SrH4O2I2 (C2/m) by DFT-HSE06 => lattice parameter a 10.83 Å, unit-cell parameter b 9.905 Å, lattice constant c 4.838 Å
Ba3MgO (#221), N on the O site, on 1 of 8 sublattice sites by DFT-r2SCAN => lattice parameter a 5.601 Å, avg. dopant–NN distance (6 neighbors) 2.751 Å, relative change in volume per atom 0.615 %
In4Ga3N7 (#8), Hg on the In site (site 3 of 4), on 1 of 12 sublattice sites by DFT-r2SCAN => lattice parameter a 5.843 Å, unit-cell parameter b 3.374 Å, lattice constant c 19.70 Å, avg. dopant–NN distance (4 neighbors) 2.239 Å, relative change in volume per atom 0.278 %
niobium diarsenide (#12), Co on the As site (8-fold site), on 1 of 24 sublattice sites by DFT-r2SCAN => lattice parameter a 9.335 Å, unit-cell parameter b 3.413 Å, lattice constant c 7.837 Å, avg. dopant–NN distance (8 neighbors) 2.747 Å, relative change in volume per atom -0.583 %
Zr2Ti4VN7 (#44) by DFT-r2SCAN => lattice parameter a 3.066 Å, unit-cell parameter b 4.342 Å, lattice constant c 21.41 Å
Nb2WAlC2 (#156) by DFT-r2SCAN => lattice parameter a 3.083 Å, lattice constant c 19.07 Å
A15 V3Sn (#223), Au on the Sn site, on 1 of 8 sublattice sites by DFT-r2SCAN => lattice parameter a 4.922 Å, avg. dopant–NN distance (12 neighbors) 2.728 Å, relative change in volume per atom -0.772 %
KIBr6 (#12), Ba on the K site, on 1 of 4 sublattice sites by DFT-PBEsol => lattice parameter a 8.389 Å, unit-cell parameter b 11.37 Å, lattice constant c 6.483 Å, avg. dopant–NN distance (6 neighbors) 3.288 Å, relative change in volume per atom -2.832 %
L12 MnNi3 (Pm-3m), Sn substituting for Mn, 12.5% Sn by DFT-r2SCAN => lattice parameter a 3.567 Å, avg. dopant–NN distance (12 neighbors) 2.573 Å, relative change in volume per atom 1.550 %
Ba6Ni5O15 (#155), Au on the Ni site (site 2 of 3), on 1 of 5 sublattice sites by DFT-r2SCAN => lattice parameter a 9.987 Å, lattice constant c 13.06 Å, avg. dopant–NN distance (6 neighbors) 2.016 Å, relative change in volume per atom 3.714 %
PtAg8 (#139) by DFT-r2SCAN => lattice parameter a 8.625 Å, lattice constant c 4.107 Å, crystal density 11.50 g cm⁻³, mean nearest-neighbour (NN) spacing 2.854 Å, separation of the closest pair of atoms 2.847 Å
Ti3Pt2NiSi3 (#156), Co on the Pt site (site 1 of 2), on 1 of 8 sublattice sites by DFT-r2SCAN => lattice parameter a 4.052 Å, lattice constant c 9.978 Å, avg. dopant–NN distance (8 neighbors) 2.404 Å, relative change in volume per atom -1.446 %
NaAg3S2 (#227) by DFT-HSE06 => lattice parameter a 12.51 Å; vs observed: a = 12.358 Å (diffraction)
tellurium trioxide (#167), Ge on the Te site, on 1 of 8 sublattice sites by DFT-r2SCAN => lattice parameter a 4.935 Å, lattice constant c 13.08 Å, avg. dopant–NN distance (6 neighbors) 1.873 Å, relative change in volume per atom -0.358 %
NaAlPO4F (#15) by DFT-HSE06 => lattice parameter a 6.439 Å, unit-cell parameter b 8.234 Å, lattice constant c 6.918 Å
stannite Cu2HgGeS4, Mo on the Ge site, on 1 of 5 sublattice sites by DFT-r2SCAN => lattice parameter a 5.541 Å, lattice constant c 10.41 Å, avg. dopant–NN distance (4 neighbors) 2.265 Å, relative change in volume per atom 0.398 %